We ran r²SCAN+D3(BJ) on C12H4N4S3 (Pna21) (at 1.5 GPa) (remark: without LO-TO splitting) and found that its ω_max(Γ) is 3238 1/cm.
When hexagonal La-Ni-Al compound LaNiAl (P-62m) (+1.6% biaxial strain in the (0001) plane) is calculated with DFT (PBEsol), the mean density of states in a window of roughly ±0.2 eV centred on E_F is 0.749 states/eV per atom, the elastic strain energy is 2.313 meV/atom and the direction-averaged in-plane stress σ_ip (positive for tension) is 1.090 GPa.
When ZnAuAg3 (Cm) is calculated with DFT (PBEsol), the mean density of states in a window of roughly ±0.4 eV centred on E_F is 0.270 states/eV per atom.
We ran r²SCAN+rVV10 on tetragonal Pb4Ga4GeS12 (P-421c) (+3.6% biaxial strain in the (001) plane, other dimensions held) and found that its elastic strain energy is 15.07 meV/atom and its direction-averaged in-plane stress σ_ip (positive for tension) is 2.561 GPa.
When triclinic C18H12N4 (P-1) (+3% biaxial strain in the (001) plane) is calculated with r²SCAN+rVV10, the computed minimum direct energy gap is 1.873 eV.
We ran SCAN+rVV10 on hexagonal lanthanum antimonide (LaSb) (P63/mmc) and found that its atomic volume is 42.5 Å³/atom. In the lab, LaSb (Fm-3m) shows a volume of 34.17 Å³/atom (diffraction).
We ran DFT (PBEsol) on hexagonal barium mercury germanide (BaHgGe) (P63/mmc) (remark: without LO-TO splitting) and found that its ω_max(Γ) is 169 1/cm.
When monoclinic C3H9ISn (P21/m) (at 1.5 GPa) is calculated with rVV10, the min. optical phonon freq. at Γ (imag. as negative) is -118.8 1/cm.